Simulation summary

Q: What does r2SCAN0 give for Y6WS12 (R-3) ((0001) biaxial strain, ε = -0.8%)?
A: The calculated smallest valence-to-conduction band gap at the same k-point is 2.272 eV.

Q: What does HSE06 hybrid DFT give for BaCaNH (P6_3mc) (under uniaxial strain of +2.4% in the [0001] direction)?
A: The calculated smallest valence-to-conduction band gap at the same k-point is 2.731 eV, the strain energy is 2.275 meV/atom and the σ (uniaxial, tension positive) is 1.580 GPa.

Task: estimate the HSE06 hybrid DFT result for MgCd5Se6 (R3).
Answer: calculated smallest valence-to-conduction band gap at the same k-point 1.876 eV

Task: estimate the B3LYP result for HfZr2S2Se4 (P3m1).
Answer: calculated smallest valence-to-conduction band gap at the same k-point 2.053 eV

Q: What does HSE06 hybrid DFT give for Li2AgAsI6 (R-3)?
A: The calculated smallest valence-to-conduction band gap at the same k-point is 2.849 eV and the harmonic average of the effective mass of holes over crystal directions is 0.626 m_0.

Task: estimate the WC result for Li3AsO4 (P-43n).
Answer: calculated smallest valence-to-conduction band gap at the same k-point 3.944 eV

Q: What does HSE06 hybrid DFT give for Ag2CdGeSe3Te (Cm) (+1% uniaxial strain along [100], other dimensions held)?
A: The calculated smallest valence-to-conduction band gap at the same k-point is 0.719 eV, the strain energy is 0.576 meV/atom and the σ (uniaxial, tension positive) is 0.734 GPa.

Task: estimate the Hartree-Fock result for 2H delafossite AgAlO2.
Answer: calculated smallest valence-to-conduction band gap at the same k-point 11.91 eV

Q: What does r2SCANh give for LaCdPO (R-3m)?
A: The calculated smallest valence-to-conduction band gap at the same k-point is 2.237 eV.

Q: What does r2SCAN+rVV10 give for C9H5N (P-1) (+0.75% biaxial strain in the (001) plane) (remark: doubtful: the cell isn't fully relaxed)?
A: The calculated smallest valence-to-conduction band gap at the same k-point is 3.152 eV.

Q: What does DD-r2SCANH give for CuBiO2 (P2_1/m)?
A: The calculated smallest valence-to-conduction band gap at the same k-point is 2.220 eV.

Q: What does GW (G0W0 from HSE06) give for CrAl (Fd-3m) (+3% biaxial strain in the (110) plane, other dimensions held)?
A: The calculated smallest valence-to-conduction band gap at the same k-point is 1.236 eV.

Task: estimate the rVV10 result for C2H6Cl5SeTa (Cmc2_1) ((001) biaxial strain, ε = +1%).
Answer: calculated smallest valence-to-conduction band gap at the same k-point 2.109 eV

Q: What does GW (G0W0 from HSE06) give for C7H3ClN2O2 (P-1) (at 3 GPa)?
A: The calculated smallest valence-to-conduction band gap at the same k-point is 5.506 eV.

Task: estimate the HSE06 hybrid DFT result for PbTa2O2F8 (P-1) (using the PbV2O2F8 cell parameters).
Answer: calculated smallest valence-to-conduction band gap at the same k-point 5.912 eV

Task: estimate the r2SCAN meta-GGA result for SrGeF (R-3m) (shear strain of +4.5% between the [1-100] and [11-20] directions).
Answer: calculated smallest valence-to-conduction band gap at the same k-point 0.638 eV

Q: What does TPSSh give for Cu3PSe4 (I-42m)?
A: The calculated smallest valence-to-conduction band gap at the same k-point is 0.827 eV.
In experiments on Cu3PSe4 (Pmn21), the band gap is 1.35 eV (optical band gap).

Task: estimate the HSE06 hybrid DFT result for MgNa2SnSe4 (I-4) (on the lattice of MgAg2SnSe4).
Answer: calculated smallest valence-to-conduction band gap at the same k-point 3.061 eV

Task: estimate the MS1 result for La4PtO8 (Cmmm) (at 6 GPa).
Answer: calculated smallest valence-to-conduction band gap at the same k-point 2.448 eV

Q: What does rVV10 give for C4H4N8O2 (P2_1/c)?
A: The calculated smallest valence-to-conduction band gap at the same k-point is 2.182 eV.

Task: estimate the AM05 result for Al7N2P5 (I-4m2).
Answer: calculated smallest valence-to-conduction band gap at the same k-point 0.907 eV

Task: estimate the HSE06 hybrid DFT result for MgIn2O4 (Cmce).
Answer: calculated smallest valence-to-conduction band gap at the same k-point 2.263 eV and harmonic average of the effective mass of holes over crystal directions 0.856 m_0

Task: estimate the r2SCANh result for Pb2Mg6Se7S (Cm).
Answer: calculated smallest valence-to-conduction band gap at the same k-point 2.698 eV

Task: estimate the evGW0@r2SCAN result for Pb4Se3Te (R3m).
Answer: calculated smallest valence-to-conduction band gap at the same k-point 1.810 eV

Q: What does HSE06 hybrid DFT give for PtI2Br (C2/c) ((001) biaxial strain, ε = +1%)?
A: The calculated smallest valence-to-conduction band gap at the same k-point is 1.073 eV.

Task: estimate the HSE06 hybrid DFT result for Cu2HgSnTe4 (I-42m).
Answer: calculated smallest valence-to-conduction band gap at the same k-point 0.363 eV

Task: estimate the r2SCAN meta-GGA result for Pb2ZnSSe2 (Cmc2_1).
Answer: calculated smallest valence-to-conduction band gap at the same k-point 1.831 eV

Q: What does HSE06 hybrid DFT give for ScGe2BiTe5 (P3m1) ((0001) biaxial strain, ε = -2%)?
A: The calculated smallest valence-to-conduction band gap at the same k-point is 0.991 eV.

Task: estimate the B3PW91 result for GeSbSe (C2/m).
Answer: calculated smallest valence-to-conduction band gap at the same k-point 1.564 eV

Task: estimate the HSE06 hybrid DFT result for Rb2CaSnTe4 (I-42m).
Answer: calculated smallest valence-to-conduction band gap at the same k-point 2.104 eV

Q: What does HSE06 hybrid DFT give for BeTe (F-43m) (-0.8% biaxial strain in the (111) plane)?
A: The calculated smallest valence-to-conduction band gap at the same k-point is 4.327 eV, the harmonic average of the effective mass of holes over crystal directions is 0.277 m_0, the strain energy is 1.346 meV/atom and the mean in-plane stress σ_∥ (positive = tensile) is -1.222 GPa.
Experimentally, unstrained BeTe (F-43m) has a smallest direct gap of 4.2 eV.

Q: What does HSE06+D3(BJ) give for C5H5BrClN (Pca2_1)?
A: The calculated smallest valence-to-conduction band gap at the same k-point is 4.095 eV.